DFT results

evGW0@r2SCAN predicts that magnesium thioaluminate (space group I4̄2m) has a computed bandgap energy of 5.06 eV. In the lab, MgAl2S4 (Pnma) shows a band gap of 4.14 eV (single crystal, 300 K, optical energy gap).
OFR2 gives the (0001) surface of La₂Pd₆P (space group R3̄m) (film 17.0 angstroms in thickness) (remark: doubtful: it includes the strain energy of another functional's geometry) a surface energy per unit area of 1.06 J/m².
PBEsol predicts that the (110) surface of CsPSSe₂ (space group Immm) (film 17.0 angstroms in thickness) has an ionization potential (IP) of 4.83 eV.
PBEsol gives a (010) film of Ta2NbAsP2 (about 15 Å thick ({10-10} on the underlying hexagonal axes), with V for the outermost Ta) a workfunction of 4.31 eV.
PET-OMAD-S (machine-learned potential) predicts that Zn₄SiGeSe₈ (space group I4̄) has an E_f of -0.41 eV atom⁻¹.
r2SCAN gives In3Se2 (space group R-3m) an a of 4.109 Å and a lattice constant c of 27.68 Å.
PBEsol predicts that Nb6ON5 (space group I4/mmm) has an E_f of -1.02 eV atom⁻¹.
r2SCAN+rVV10 gives the neutral point defect Ru_{Co} in CrRu₂Co (space group P4/mmm) (calculated in a cell of 32 atoms) (remark: doubtful) a density of states N(E) averaged over approximately E_F ± 0.4 eV of 0.960 states/eV per atom, a spin polarization around the Fermi energy of -20.41 %, a total spin moment m_s of the cell of 2.34 μB and a highest spin moment of any atom of 2.565 μB.
r2SCAN+rVV10 gives the point defect Sb_{Si} in Y₂Cr₂CSi₂ (space group C2/m) (substitution level 1/8) (remark: doubtful: it includes the strain energy of another functional's geometry) an energy of substitution of 0.71 eV.
PET-OMAD-S (machine-learned potential) predicts that a neutral Y vacancy (site 1 of 2) in Y3MoC3 (space group Cmcm) (28-atom cell, from the pure elements) has a formation enthalpy of 4.54 eV.
PBEsol gives a (001)-oriented slab of Fe₂PdNi₆ (thickness t ≈ 7 Å (ordered-cell indices), Co substitution at the outermost Ni sites) a workfunction of 4.38 eV.
LDA predicts that Sc₂Zn₃Si (space group Fmmm) has an E_f of -0.53 eV atom⁻¹.
PBEsol predicts that CsEuF3 (space group Pm-3m) has a density of states N(E) averaged over approximately E_F ± 0.4 eV of 1.583 states/eV per atom, a spin polarization around the Fermi energy of 97.86 % and a highest spin moment of any atom of 6.721 μB.
SG4 predicts that SrSnO3 (space group Imma) has a computed max. energy gap near E_F of 1.863 eV and a computed highest occupied to lowest unoccupied eigenvalue gap of 1.863 eV. In the lab, SrSnO3 (perovskite, Pnma) shows an optical gap of 4.06 eV.
MACE-MPA-0 (machine-learned potential) gives the point defect Nb_{Ga} in MAX-phase V₂GaC (substitution level 1/8) an energy of substitution of 0.94 eV.
PBEsol gives the (110) surface of BaGeP₂ (space group I4̄2d) (film 5.1 angstroms in thickness) an ionization potential (IP) of 4.19 eV.